formula & symmetry & system & experimental value & theory & result \\
\hline
KInS & P21/m & +2% biaxial strain in the (001) plane & - & HSE06 & calculated E$_{g}$ (direct) 1.890 eV \\
cubic aluminium nitride & F$\bar{4}$3m & +3% biaxial strain in the (001) plane, other dimensions held & AlN (F-43m): smallest direct gap = 5.93 eV (film, spectroscopic ellipsometry) & mBEEF & calculated E$_{g}$ (direct) 4.447 eV \\
Ga3AlP2Sb2 & Cmm2 & +1.5% uniaxial strain along [001] & - & GW (G₀W₀@HSE06) & calculated E$_{g}$ (direct) 1.069 eV \\
Sr$_{2}$AuAs & Fm$\bar{3}$m & - & - & r²SCAN0 & calculated E$_{g}$ (direct) 1.909 eV \\
In3GaP2As2 & Amm2 & +3.38% shear strain between [100] and [010] & - & evGW@r²SCAN & calculated E$_{g}$ (direct) 0.806 eV \\
Tl$_{2}$PdHgBr$_{6}$ & C2/m & - & - & PBEsol0 & calculated E$_{g}$ (direct) 3.174 eV \\
KAlSi & P-6m2 & - & - & HSE06 & calculated E$_{g}$ (direct) 1.110 eV \\
BiMoN$_{3}$ & Cmcm & -3% biaxial strain in the (001) plane, other dimensions held & - & HSE06 & calculated E$_{g}$ (direct) 1.935 eV; total energy per atom referenced to zero strain 22.42 meV/atom; ⟨σ$_{∥}$⟩ (tension positive) -9.380 GPa \\